Computed values

Compound & Symmetry & System & Functional & Remark & Highest phonon wavenumber at q = 0 (without LO–TO splitting) [cm-1] & measured \\
\hline
As$_4$S$_3$O & No. 1 & +3% biaxial strain in the (001) plane, other dimensions held & PET-OMAD-S+D3(BJ) (machine-learned potential) & without LO-TO splitting & 490 & - \\
Li$_2$CdBr$_4$ & No. 111 & - & GGA-PBEsol & without LO-TO splitting & 332 & - \\
Y$_2$PdAg & No. 123 & - & PET-OMAD-S (machine-learned potential) & without LO-TO splitting & 171 & - \\
NbRuN$_2$ & No. 26 & - & GGA-PBEsol & without LO-TO splitting & 819 & - \\
SnGe4Se4Te & R3m & -0.75% biaxial strain in the (0001) plane & GGA-PBEsol & without LO-TO splitting & 192 & - \\
SrIrCuZn & No. 160 & -1.5% uniaxial strain along [1-100], other dimensions held & GGA-PBEsol & without LO-TO splitting & 259 & - \\
NaLuO$_2$ & No. 141 & - & GGA-PBEsol & without LO-TO splitting & 433 & - \\
Zr$_2$InN MAX phase & - & -1.5% biaxial strain in the (0001) plane & PET-OMat-S (machine-learned potential) & without LO-TO splitting & 520 & - \\
GaBNP & No. 156 & at 8 GPa & GGA-PBEsol & without LO-TO splitting & 927 & - \\
ZrTi3Zn4 & P4mm & - & GGA-PBEsol & without LO-TO splitting & 258 & - \\
methane (CH$_4$) & No. 15 & at 2 GPa & HSE06+D3 & without LO-TO splitting & 3204 & - \\
Sn$_3$S$_2$SeTe$_3$ & No. 146 & - & rVV10 & without LO-TO splitting & 240 & - \\
Hf5Pt3 & P-4m2 & +3% uniaxial strain along [001] & HSE & without LO-TO splitting & 240 & - \\
W$_2$TiSi$_2$C$_5$ & No. 160 & - & PET-MAD-S 1.6 (machine-learned potential) & without LO-TO splitting & 769 & - \\
K$_2$CaCdSb$_2$ & No. 115 & - & PET-OMat-S (machine-learned potential) & without LO-TO splitting & 199 & - \\
CaMg2Cu2 & I4/mmm & - & LDA & without LO-TO splitting & 308 & - \\
SrCaAu2Ga2 & P-3m1 & +1.5% uniaxial strain along [1-100], other dimensions held & r²SCAN & without LO-TO splitting & 203 & - \\
MnCo$_2$Pb$_3$ & No. 65 & on the lattice of MnCo2Sn3 & SevenNet-l3i5 (machine-learned potential) & without LO-TO splitting & 210 & - \\
Mg$_3$ZnO$_4$ & No. 12 & - & GGA-PBEsol & without LO-TO splitting & 550 & - \\
delafossite PdCoO2 & R-3m & - & r²SCAN & without LO-TO splitting & 714 & highest zone-centre phonon = 730 cm⁻¹ (delafossite, single crystal) \\
Ta8Si3C & P422 & - & r²SCAN & without LO-TO splitting & 473 & - \\
NiAs-type aluminum arsenide & - & +1% uniaxial strain along [0001] & PET-OMat-S (machine-learned potential) & without LO-TO splitting & 313 & unstrained AlAs (zinc blende, F-43m): highest zone-centre phonon = 363 cm⁻¹ (Raman) \\
Cs$_2$Ag$_3$H$_5$ & No. 12 & on the lattice of Cs2Na3H5 & GGA-PBEsol & without LO-TO splitting & 1524 & - \\
SrIn$_2$P$_2$ & No. 166 & - & r²SCAN & without LO-TO splitting & 279 & - \\
Y$_3$ScC$_2$Se$_2$ & No. 156 & - & PET-OMat-S (machine-learned potential) & without LO-TO splitting & 529 & - \\
TiRhNiCu & No. 47 & - & GGA-PBEsol & without LO-TO splitting & 268 & - \\
hexagonal Mn$_3$Ge & No. 194 & +2.4% biaxial strain in the (11-20) plane & HSE & without LO-TO splitting & 229 & - \\
KLu2FeO6 & R-3 & - & GGA-PBEsol & without LO-TO splitting & 697 & - \\
TaNi & No. 129 & +1.5% biaxial strain in the (001) plane & HISS & without LO-TO splitting & 236 & - \\
BaSrB2O5 & P1 & - & GGA-PBEsol & without LO-TO splitting & 1346 & - \\
Cs2MgPbTe4 & I-42m, no. 121 & - & HSE & without LO-TO splitting & 238 & - \\
HfZrRu$_2$Sb$_2$ & No. 115 & - & HSEsol & without LO-TO splitting & 208 & - \\